Calculated properties

Compound, Symmetry, System, expt., Theory, V/N [Å³/atom]
FeCrTeO6, P42nm, -, -, r²SCAN+U, 10.6
Eu3Pd4Si4, Immm, -, -, r2SCAN, 19.9
Sr3CaMn2O8, P4mm, -, -, r²SCAN+U, 12.5
LaY3O6, R3, -, -, PBE, 15.4
tetragonal BaNi2As2, I4/mmm, -, -, r2SCAN, 20.1
EuO2H, R-3m, -, -, PBE, 13.2
zinc-blende MnS, -, -, volume 21.95 Å³/atom (diffraction), r²SCANh, 21.8
V-phase Ti4Ni4Si7, -, -, -, r2SCAN, 12.8
NaSi, C2/c, no spin, "NaSi (C2/c): volume 24.23 Å³/atom (293 K, diffraction)", r2SCAN, 23.7
PbSn3O8, Pmmm, -, -, r²SCAN+rVV10, 12.5
tetragonal scheelite LuNbO4, -, -, -, r2SCAN, 11.9
LaNbN3, R-3c, -, -, r2SCAN, 13.5
MnCl2·2H2O, C2/m, -, volume 13.22 Å³/atom (diffraction), r²SCAN+rVV10, 12.5
SrSiF6, F-43m, -, -, PBE0, 14.0
Pb3W2Tc2O13, P1, -, -, r2SCAN, 14.3
CsPF6, R-3m, -, -, PBE, 18.1